DFT results

compound & symmetry & system & experiment & functional & remark & result \\
\hline
monoclinic Pd3PtGe2Ga2 & Pm & same cell size and shape as Pd3PtGe2Si2 & - & RPBE & - & total density of states (TDOS) at E_F 0.301 states/eV per atom \\
layered hexagonal scandium(III) nitride & - & - & ScN (Fm-3m): static permittivity = 29.5 (film, spectroscopic ellipsometry) & DFT-PBE & doubtful & low-frequency dielectric constant 34.9 \\
rhombohedral ordered Mg0.5Zn0.5SnO3 & R3 & - & - & vdW-DF-C09 & - & hole effective mass m_h* harmonically averaged over directions 2.056 m0 \\
rhombohedral Li8PbO6 (octalithium plumbate) & R-3 & sheared by +6.75% between the [1-100] and [0001] axes & - & GLLB-SC & - & calculated direct gap E_g,dir 4.698 eV \\
TiTaVSi6 & P2 & - & - & DFT-PBEsol & - & volume per atom 13.5 Å³/atom \\
cubic BiHg3 & Fm-3m & - & - & PET-OMat-S (machine-learned potential) & - & enthalpy of formation 0.13 eV/atom \\
hexagonal Ti2NBr & P-6m2 & +2% (0001) biaxial strain & - & DFT-PBE & - & average DOS within approximately ±0.2 eV of the Fermi level 0.702 states/eV per atom; ⟨v_F⟩ 2.772 10⁵ m/s; energy difference ΔE with respect to the unstrained lattice 10.86 meV/atom; ⟨σ_∥⟩ (tension positive) 6.057 GPa \\
VTe2 (vanadium(IV) telluride) & - & freestanding sheet, biaxially strained in plane by +1% & - & DFT (LDA) & doubtful & average DOS within approximately ±0.2 eV of the Fermi level 0.851 states/eV per atom; maximum spin magnetic moment on a single atom 0.201 μ_B \\
VPbS2 & P63/mmc & -1% biaxial strain in the (11-20) plane & - & rev-vdW-DF2 & - & volume per atom 20.2 Å³/atom \\
tetragonal PbPd2Y2 & P4/mbm & - & volume = 21.95 Å³/atom (diffraction) & PET-OMat-S (machine-learned potential) & - & volume per atom 22.9 Å³/atom \\
CdTe (cadmium(II) telluride) & - & uniaxial [001] strain of -1% & unstrained CdTe (F-43m): highest zone-centre phonon = 141 cm⁻¹ (Raman scattering) & DFT-r2SCAN & without LO-TO splitting & highest phonon wavenumber at q = 0 (without LO–TO splitting) 137 cm⁻¹ \\
A15 trichromium silicide & - & sheared by +2.25% between the [110] and [001] axes & - & DFT (LDA) & - & average DOS within approximately ±0.2 eV of the Fermi level 0.679 states/eV per atom \\
monoclinic Sn3Ni3Si & Cm & - & - & DFT-r2SCAN & - & average DOS within approximately ±0.2 eV of the Fermi level 0.371 states/eV per atom \\
tetragonal ordered Hf0.4Zr0.6O2 & I4/mmm & +2% biaxial strain in (001), no Poisson relaxation & - & PET-OMAD-S (machine-learned potential) & - & energy difference ΔE with respect to the unstrained lattice 16.38 meV/atom; ⟨σ_∥⟩ (tension positive) 11.61 GPa \\
monoclinic ordered Hg0.5Zn0.5S0.75Se0.25 & Pm & - & - & DFT-PBE & - & enthalpy of formation -0.41 eV/atom \\
rhombohedral Ni2Pd2Co3 & R3m & - & - & DFT-r2SCAN & - & net magnetization 1.14 μB per atom \\
tetragonal WN (tungsten mononitride) & I4/mmm & +1.2% (001) biaxial strain & - & PET-OMAD-S (machine-learned potential) & - & energy difference ΔE with respect to the unstrained lattice 7.416 meV/atom; ⟨σ_∥⟩ (tension positive) 8.160 GPa \\
tetragonal CoTa2 & I4/mcm & - & - & SevenNet-0 (machine-learned potential) & - & enthalpy of formation -0.28 eV/atom \\
orthorhombic Ti8CN7 & Cmmm & - & - & rSCAN & - & average DOS within approximately ±0.4 eV of the Fermi level 0.385 states/eV per atom \\
monoclinic ordered Si1.5Ge1.5N4 & Pm & sheared by +4.5% between the [100] and [010] axes & - & HSE06@PBE & - & calculated direct gap E_g,dir 4.642 eV \\
tetragonal Ni2BaAsSb & I4mm & +4.5% strain along [001], no Poisson relaxation & - & DFT-PBE & - & average DOS within approximately ±0.2 eV of the Fermi level 0.726 states/eV per atom; energy difference ΔE with respect to the unstrained lattice 9.357 meV/atom; uniaxial normal stress (compression negative) 2.941 GPa \\
orthorhombic RuB4 (ruthenium tetraboride) & Pnnm & uniaxial [100] strain of +2.4% & - & DFT-PBE & - & longest center-to-vertex distance in the B coordination polyhedron 2.229 Å; ⟨ε_⊥⟩ -0.831 % \\
Ru (elemental ruthenium) & - & - & volume = 13.55 Å³/atom (diffraction) & SevenNet-l3i5 (machine-learned potential) & - & volume per atom 13.9 Å³/atom \\
monoclinic ordered Ta0.5Nb0.5WS4 & Pm & - & - & DFT-r2SCAN & - & enthalpy of formation -0.80 eV/atom \\
TiWCN & R3m & - & - & DFT-PBE & - & volume per atom 10.2 Å³/atom \\
monoclinic ordered Mg0.25Zn0.75O & Cm & - & - & PET-OMat-S (machine-learned potential) & - & E − E(Pc ordering) -0.212 meV/atom \\
rhombohedral ordered MnHf0.5Ti0.5O3 & R3 & - & - & PBE0 & - & calculated band-gap energy 3.39 eV \\
orthorhombic Ba2OBr2 & Cmmm & - & - & PBE+D3(BJ) & doubtful: it includes the strain energy of another functional's geometry & enthalpy of formation -2.46 eV/atom \\
trigonal ordered Sn0.5Si0.125Ge0.375 & P3m1 & - & - & DFT (LDA) & - & enthalpy of formation 0.06 eV/atom \\
cubic SnZnAc2 & Fm-3m & - & - & DFT-PBEsol & - & average DOS within approximately ±0.2 eV of the Fermi level 0.874 states/eV per atom; ⟨v_F⟩ 3.774 10⁵ m/s \\
Ni (nickel) & - & - & saturation moment per atom = 0.606 μB (at absolute zero) & DFT-r2SCAN & - & net magnetization 0.73 μB per atom \\
Na9Ga4 & Cmcm & +3% biaxial strain in the (001) plane & - & DFT-PBEsol & doubtful & average DOS within approximately ±0.4 eV of the Fermi level 0.404 states/eV per atom \\